First-principles data

DFT (PBE) run on ScPb2TaO6 (Amm2), +1% biaxial strain in the (001) plane finished: length of lattice vector a = 8.252 angstrom, lattice parameter b = 5.906 angstrom, cell length c = 5.908 angstrom, ρ_calc = 8.493 g/cc, mean distance to the closest neighbouring atom = 2.055 angstrom, shortest Pb–neighbor distance in the first coordination shell = 2.407 angstrom
r2SCAN meta-GGA run on ScCuCr2S4 (#123), at 2.5 GPa finished: length of lattice vector a = 4.433 angstrom, cell length c = 6.570 angstrom, ρ_calc = 4.382 g/cc, mean distance to the closest neighbouring atom = 2.310 angstrom, shortest S–neighbor distance in the first coordination shell = 2.333 angstrom, first-shell S bond distance (max.) = 2.333 angstrom
DFT (PBE) run on thulium (#194) finished: length of lattice vector a = 3.652 angstrom, cell length c = 5.929 angstrom, ρ_calc = 8.192 g/cc, mean distance to the closest neighbouring atom = 3.638 angstrom [observed: a = 3.538, c = 5.554 Å (α, 298 K), density 9.32 g/cm³]
PBE+D3(BJ) run on α-tin (#227) finished: length of lattice vector a = 6.573 angstrom, ρ_calc = 5.553 g/cc, mean distance to the closest neighbouring atom = 2.846 angstrom, minimum Sn–neighbor distance d_min = 2.846 angstrom [observed: a = 6.46 Å (gray tin, diamond, 298 K), density 5.75 g/cm³ (grey tin, 293 K)]
DFT (PBEsol) run on Pt3PdSi4 (Pm), +0.75% uniaxial strain along [100] finished: length of lattice vector a = 5.600 angstrom, lattice parameter b = 3.564 angstrom, cell length c = 5.948 angstrom, ρ_calc = 11.24 g/cc, mean distance to the closest neighbouring atom = 2.427 angstrom, shortest Pt–neighbor distance in the first coordination shell = 2.419 angstrom
r2SCAN+rVV10 run on Pb2Si4CGe5 (#156), at 1.5 GPa finished: length of lattice vector a = 3.424 angstrom, cell length c = 24.80 angstrom, ρ_calc = 5.947 g/cc, mean distance to the closest neighbouring atom = 2.362 angstrom, shortest Pb–neighbor distance in the first coordination shell = 2.454 angstrom, first-shell Pb bond distance (max.) = 3.424 angstrom
DFT (PBE) run on NbSiC2 (P-4m2) finished: length of lattice vector a = 3.216 angstrom, cell length c = 4.824 angstrom, ρ_calc = 4.825 g/cc, mean distance to the closest neighbouring atom = 1.975 angstrom
DFT (PBEsol) run on Ba2TiSnO6 (P4/mmm), +1.5% biaxial strain in the (001) plane finished: length of lattice vector a = 4.128 angstrom, cell length c = 8.021 angstrom, ρ_calc = 6.525 g/cc, mean distance to the closest neighbouring atom = 2.178 angstrom, shortest Ti–neighbor distance in the first coordination shell = 1.929 angstrom, first-shell Ti bond distance (max.) = 2.064 angstrom
DFT (PBEsol) run on CsRbGe2Cl6 (#6) finished: length of lattice vector a = 5.830 angstrom, lattice parameter b = 7.016 angstrom, cell length c = 7.958 angstrom, ρ_calc = 3.066 g/cc, mean distance to the closest neighbouring atom = 2.543 angstrom, conventional unit cell angle β = 106.4 degrees
DFT (PBE) run on Sc4InAl3N8 (#12), +0.5% uniaxial strain along [100] finished: length of lattice vector a = 13.75 angstrom, lattice parameter b = 3.074 angstrom, cell length c = 10.30 angstrom, ρ_calc = 4.768 g/cc, mean distance to the closest neighbouring atom = 2.129 angstrom, shortest Al–neighbor distance in the first coordination shell = 2.057 angstrom
DFT (PBE) run on ErCoSi (#62) finished: length of lattice vector a = 6.795 angstrom, lattice parameter b = 4.148 angstrom, cell length c = 6.935 angstrom
DFT (PBEsol) run on tin monoxide, atomically thin sheet, +4% uniaxial strain in its plane, at right angles to a shortest lattice vector finished: length of lattice vector a = 3.329 angstrom, mean distance to the closest neighbouring atom = 2.127 angstrom, out-of-plane distance between the outermost atoms = 2.650 angstrom, shortest Sn–neighbor distance in the first coordination shell = 2.127 angstrom, first-shell Sn bond distance (max.) = 2.154 angstrom, resulting in-plane strain in the transverse direction = -0.569 %
DFT (PBE) run on CoPtNi (Imm2), +1% biaxial strain in the (001) plane finished: length of lattice vector a = 2.679 angstrom, lattice parameter b = 3.667 angstrom, cell length c = 7.811 angstrom, ρ_calc = 13.53 g/cc, mean distance to the closest neighbouring atom = 2.573 angstrom, shortest Pt–neighbor distance in the first coordination shell = 2.569 angstrom
r2SCAN meta-GGA run on Na3V6N11 (#100) finished: length of lattice vector a = 10.44 angstrom, cell length c = 5.097 angstrom, ρ_calc = 3.160 g/cc, mean distance to the closest neighbouring atom = 1.907 angstrom, shortest N–neighbor distance in the first coordination shell = 1.759 angstrom, first-shell N bond distance (max.) = 1.866 angstrom
DFT (PBEsol) run on W2Mo3 (#166), at 2.5 GPa finished: length of lattice vector a = 2.957 angstrom, cell length c = 31.08 angstrom, ρ_calc = 13.87 g/cc, mean distance to the closest neighbouring atom = 2.680 angstrom, shortest W–neighbor distance in the first coordination shell = 2.689 angstrom, first-shell W bond distance (max.) = 2.957 angstrom
DFT (PBEsol) run on TaNb5N6 (#12) finished: length of lattice vector a = 16.06 angstrom, lattice parameter b = 3.076 angstrom, cell length c = 5.401 angstrom, ρ_calc = 9.595 g/cc, mean distance to the closest neighbouring atom = 2.157 angstrom, conventional unit cell angle β = 108.8 degrees
DFT (PBE) run on Ni4AgAuSn2 (#123) finished: length of lattice vector a = 4.375 angstrom, cell length c = 6.218 angstrom, ρ_calc = 10.84 g/cc, mean distance to the closest neighbouring atom = 2.681 angstrom, shortest Ni–neighbor distance in the first coordination shell = 2.679 angstrom, first-shell Ni bond distance (max.) = 2.688 angstrom
DFT (PBE) run on VGeSi (#22), +1.6% biaxial strain in the (010) plane finished: length of lattice vector a = 4.760 angstrom, lattice parameter b = 8.198 angstrom, cell length c = 8.682 angstrom, ρ_calc = 5.947 g/cc, mean distance to the closest neighbouring atom = 2.562 angstrom, shortest Ge–neighbor distance in the first coordination shell = 2.555 angstrom
DFT (PBE) run on Li2PbTiO4 (#119) finished: length of lattice vector a = 4.115 angstrom, cell length c = 11.99 angstrom, ρ_calc = 5.445 g/cc, mean distance to the closest neighbouring atom = 2.088 angstrom, shortest Ti–neighbor distance in the first coordination shell = 1.978 angstrom, first-shell Ti bond distance (max.) = 2.058 angstrom
PBE+D3(BJ) run on titanium disulfide (#164) finished: length of lattice vector a = 3.359 angstrom, cell length c = 5.521 angstrom, ρ_calc = 3.446 g/cc, mean distance to the closest neighbouring atom = 2.409 angstrom, shortest S–neighbor distance in the first coordination shell = 2.409 angstrom, first-shell S bond distance (max.) = 2.409 angstrom [observed: a = 3.407, c = 5.695 Å (CdI2 type, single crystal, X-ray diffraction), density 3.22 g/cm³ (approximate)]
DFT (PBEsol) run on Ag5CuSn2 (#6), +1% uniaxial strain along [100] finished: length of lattice vector a = 5.097 angstrom, lattice parameter b = 4.691 angstrom, cell length c = 5.869 angstrom, ρ_calc = 9.944 g/cc, mean distance to the closest neighbouring atom = 2.854 angstrom, shortest Sn–neighbor distance in the first coordination shell = 2.837 angstrom
DFT-LDA run on GeSi5N8 (#6) finished: length of lattice vector a = 7.640 angstrom, lattice parameter b = 2.925 angstrom, cell length c = 7.663 angstrom, ρ_calc = 3.633 g/cc, mean distance to the closest neighbouring atom = 1.734 angstrom, conventional unit cell angle β = 119.8 degrees
DFT (PBE) run on Si2GeSn (#156), +0.75% uniaxial strain along [11-20] finished: length of lattice vector a = 4.118 angstrom, cell length c = 6.794 angstrom, ρ_calc = 4.099 g/cc, mean distance to the closest neighbouring atom = 2.488 angstrom, shortest Sn–neighbor distance in the first coordination shell = 2.566 angstrom, first-shell Sn bond distance (max.) = 2.629 angstrom
DFT (PBEsol) run on Cs2SrV4O12 (#123), at 3 GPa finished: length of lattice vector a = 7.786 angstrom, cell length c = 5.468 angstrom, ρ_calc = 3.753 g/cc, mean distance to the closest neighbouring atom = 1.876 angstrom, shortest V–neighbor distance in the first coordination shell = 1.642 angstrom, first-shell V bond distance (max.) = 1.780 angstrom [observed: Cs2SrV4O12 (P4/mmm) at ambient pressure: a = 7.918, c = 5.578 Å (diffraction)]